Calculated properties

[r²SCAN] Ru3Sn7 (Im-3m, no. 229): V/N = 21 Å³ per atom; vs experiment: volume 20.46 Å³/atom (293 K, diffraction)
[r²SCAN] Ti2AlN (P63/mmc, no. 194): Drude plasma frequency calculated with r2SCAN = 3.94 eV, r2SCAN resistivity of a square wire of width 8 nm at 300 K = 29.3 μΩ cm, ρph(77 K) from Ziman's resistivity formula = 0.96 μΩ cm, r2SCAN relative temperature coefficient of the electron-phonon resistivity, d(ln ρ)/dT, at 300 K = 0.46 % per K, Drude mean free time of electrons at 300 K from the r2SCAN functional = 17.5 fs, resistivity anisotropy ρ_max/ρ_min (r2SCAN) = 1.49
[HSE06] PbCu2HgS4 (I-42m): theoretical band gap = 0.0 eV
[HSE06] Rb2Al2Sb2O7 (P-3m1, no. 164): theoretical band gap = 4.7 eV
[r²SCAN+rVV10] Ba3I5Cl (Amm2, no. 38): static εr = 10
[r²SCAN+rVV10] KUO3F (I4mm, no. 107): V/N = 20 Å³ per atom
[r²SCAN] Nd3TaO7 (Cmc21, no. 36): shear modulus G = 73 GPa, Young's modulus (Y) = 185 GPa
[r²SCAN with spin-orbit coupling] Na2PtH4 (I4/mmm, no. 139): signed inversion gap at the r2SCAN level (positive if normal, negative if inverted) = 2.27 eV
[r²SCAN, of the electrons alone, at long wavelengths] SrMgAsH (P3m1): index of refraction = 2.628, Δn = 0.075
[r²SCAN] BeAl2S4 (I-4, no. 82): ρ = 2.37 g/cm³, E_hull (compound itself excluded from the hull) = 8 meV per atom, cohesive energy (E_coh) = 4.50 eV per atom
[r²SCAN] LiMgSi (P-62m, no. 189): ρ = 1.96 g/cm³, E_hull (compound itself excluded from the hull) = 66 meV per atom, cohesive energy (E_coh) = 2.82 eV per atom, DOS at the Fermi level = 0.21 per eV per atom
[HSE06] CrO3 (Cmcm, no. 63): theoretical lowest direct bandgap = 2.73 eV; vs experiment: CrO3 (Ama2): optical gap 2.0 eV (crystalline)
[r²SCAN] Pt2CuIn (P4/mmm, no. 123): net magnetization = 0.0 μB per atom
[r²SCAN+rVV10] Ti2GaO (P63/mmc, no. 194): theoretical band gap = 0.0 eV
[r²SCAN+rVV10] ScBC (Cmcm, no. 63): net magnetization = 0.0 μB per atom
[HSE06] SrAcAlGeO6 (F-43m, no. 216): net magnetization = 0.0 μB per atom
[r²SCAN] tetragonal BiCoO3: V/N = 13 Å³ per atom
[r²SCAN] Sc3N2S (P-3m1, no. 164): r2SCAN resistivity of a square wire of width 8 nm at 300 K = 26.5 μΩ cm
[r²SCAN] Na2ZnSiS4 (I-4): formation enthalpy = -1.1 eV per atom
[DD-RSH-CAM with spin-orbit coupling] NaHSe (P21/m, no. 11): theoretical band gap = 4.6 eV
[HSE06] Li2CuAlSb2 (P-4m2) (remark: without LO-TO splitting): highest-frequency Γ mode without LO–TO splitting = 345 cm⁻¹
[r²SCAN] Pd2CuZn (Fm-3m, no. 225): K0 = 170 GPa
[r²SCAN+D4] LiHfON (Pmmn, no. 59): ρ = 8.43 g/cm³
[r²SCAN] Sc2ReAg2 (I4/mmm, no. 139): V/N = 18 Å³ per atom
[r²SCAN+rVV10] Rb4Hg3Sn3F18 (C2/m): formation enthalpy = -2.6 eV per atom
[r²SCAN] antiperovskite Sc3InN: frequency of the softest optical mode at the Brillouin-zone center = 154 cm⁻¹, highest Γ-point phonon frequency without LO–TO splitting = 476 cm⁻¹
[r²SCAN, of the electrons alone, at long wavelengths] Lu2Si2O7 (Fd-3m, no. 227): index of refraction = 1.954, Δn = 0.000; vs experiment: Lu2Si2O7 (C2/m): refractive index 1.74 (Ce-doped)
[r²SCAN] CaScPd2 (P4/mmm, no. 123): solar absorptivity of a planar surface = 35 %, plasmonic quality factor −ε1/ε2 at 350 nm = 0.00, R at 350 nm = 24 %, T_vis (daylight, 10 nm thick film) = 50 %, ΔR between polarizations at 350 nm = 4 points, ratio of the second-largest to the largest principal plasma energy = 0.97
[r²SCAN+rVV10, from the optical spectrum] RbZn2Bi2 (I4/mmm, no. 139): intraband plasma energy ħω_p = 4.22 eV
[HSE06] LiAg2AlF6 (Fm-3m): theoretical band gap = 4.3 eV
[r²SCAN+rVV10] ScAlSe3 (Pm, no. 6): lowest optical phonon frequency = 43 cm⁻¹, highest Γ-point phonon frequency including LO–TO splitting = 433 cm⁻¹, total width of the hyperbolic bands = 156 cm⁻¹, frequency of the softest polar mode = 184 cm⁻¹
[r²SCAN] Zr2SnB (P63/mmc, no. 194): ρ = 6.67 g/cm³, cohesive energy (E_coh) = 5.88 eV per atom, DOS at the Fermi level = 0.266 per eV per atom